Computed values

Q: What does PBE give for MoRu5 [P-6m2, #187]?
A: The density of states N(E) averaged over approximately EF ± 0.4 eV is 0.869 states/eV per atom.

Task: estimate the PET-OMAD-S (machine-learned potential) result for Te at the S position (site 4 of 4) in TaW2MoS8 [P-6m2, #187] (1/24 substitution) (remark: doubtful: it includes the strain energy of another functional's geometry).
Answer: substitution energy E_sub 1.5 eV

Q: What does PBE+D3(BJ) give for a two-dimensional (2D) nanosheet of ordered Hf0.5Zr0.5Se0.5S2.5 [Pm, #6] (2-layer)?
A: The cleavage energy Ecl is 0.4 J/m².

Task: estimate the PBE result for the (001) surface of SrZrO3 [Pnma] (8.6 Å film).
Answer: theoretical smallest direct gap 3.551 eV

Task: estimate the r2SCAN result for a neutral Zn vacancy (site 3 of 5) in Mg2Zn5O7 [R3m] (42-atom cell).
Answer: total magnetic moment per cell 1.986 Bohr magnetons and maximum atom-resolved spin moment 0.356 Bohr magnetons

Q: What does r2SCAN+D3(BJ) give for NaScZn4N4 [P2/m] (remark: without LO-TO splitting)?
A: The maximum zone-center phonon frequency (no LO-TO splitting) is 610 cm⁻¹.

Task: estimate the HSE06 result for a two-dimensional (2D) nanosheet of ordered W0.5Mo0.5S0.5Te1.5 [C2/m, #12] (2-layer).
Answer: theoretical VBM–CBM gap 1.4 eV

Task: estimate the PET-OMat-S+D3(BJ) (machine-learned potential) result for wurtzite ZnO [P63mc, #186].
Answer: average volume per atom 12 Å³/atom
In experiments on it, the volume is 11.90 Å³/atom (298 K, diffraction).